Ta2WSi6 (space group C222), (001) face, 13.1 Å thick layer; PET-OMAD-S (machine-learned potential); surface energy 2.15 J/m²
D022-TiGa3, (100) face, 3.7 Å thick layer; DFT (r2SCAN); work function 4.16 eV
Mg4Se3Te (space group Cm); HSE06+D3(BJ); calculated smallest direct gap 2.950 eV
HfZrTiN3 (space group Imm2), neutral hafnium vacancy, 30-atom supercell; DFT (PBE); density of states within about 0.4 eV of the Fermi level 0.292 states/eV per atom
wurtzite ZnO (space group P63mc), (10-10) face, 5.7 Å thick layer; DFT (PBE); ionization energy 5.81 eV; vs experiment: ionisation energy = 7.82 eV ((10-10) face)
HfNbC2 (space group R-3m); revTPSS; density of states within about 0.4 eV of the Fermi level 0.303 states/eV per atom
Sr2H3I (space group P-3m1), selenium dopant on an iodine site, sublattice concentration 1/4; PBE+D3 (remark: doubtful: it includes the strain energy of another functional's geometry); substitution energy 1.21 eV
Ti2Nb2C3N (space group I4/mmm); DFT (PBEsol); formation energy -1.04 eV per atom
GeBiSbTe4 (space group R3m), ultrathin sheet, 2-layer-thick film; DFT (LDA); calculated band gap 0.55 eV; vs experiment: bulk GeBiSbTe4 (trigonal, R-3m): band gap = 0.2 eV
alpha-Bi; PET-OMAD-S (machine-learned potential); volume 34.4 Å³ per atom; vs experiment: volume = 35.38 Å³/atom (diffraction)
TiN (space group P63/mmc), (10-10) face, 10.1 Å thick layer; DFT (PBEsol); work function 3.26 eV; vs experiment: TiN (Fm-3m): work function = 3.74 eV
Mg3Cd3S5Se (space group P3m1), neutral Mg vacancy (next to 1 S and 3 Se), 36-atom cell; DFT (PBE); mean outward shift of the defect site's first shell of neighbours -0.043 Å; largest shift of a host atom 0.079 Å
Ru2IrCo (space group I4/mmm), (100) surface, 3.7 Å film; DFT (LDA); work function 5.07 eV
14H-CdI2 (space group P3m1); HSE06@PBE; calculated band gap 3.12 eV; vs experiment: CdI2 (phase not stated): band gap = 3.48 eV
Al2Ga2As3Sb (space group Pmm2); GFN1-xTB (tight binding); volume 23.9 Å³ per atom
Mo4S6TeSe, ultrathin sheet; GFN1-xTB (tight binding); electron effective mass 0.60 electron masses
Ag2In (space group R3m), (11-20) face, 4.5 Å thick layer; DFT (PBE); work function 4.29 eV
TaNbC2 (space group P-6m2), (11-20) face, 9.0 Å thick layer; DFT (r2SCAN) (remark: doubtful: it includes the strain energy of another functional's geometry); surface energy 2.66 J/m²
Al5P2As3 (space group R3m), (11-20) face, 6.0 Å thick layer; DFT (r2SCAN); surface energy 0.97 J/m²
NiSi (space group Pmmn), (010) surface, 4.9 Å film; DFT (PBEsol); calculated band gap 0.00 eV; vs experiment: bulk NiSi (Pnma): band gap = 0 eV (metallic, no gap)
Zn6S5Se (space group P1); DFT (PBE); lattice constant a 3.881 Å; lattice constant b 6.364 Å; lattice constant c 10.27 Å
Ta3Fe (space group Fm-3m); DFT (PBEsol) (remark: doubtful); energy of mixing from Ta and Fe in the Im-3m structure -5.224 meV/atom
pyrite-type PdS2 (space group Pa-3); WC (remark: doubtful: it includes the strain energy of another functional's geometry); formation energy -0.29 eV per atom; vs experiment: PdS2 (Pbca): formation enthalpy = -18.7 kcal/mol (298 K)
GaAl2P3 (space group Imm2); MACE-MPA-0+D3(BJ) (machine-learned potential); volume 20.2 Å³ per atom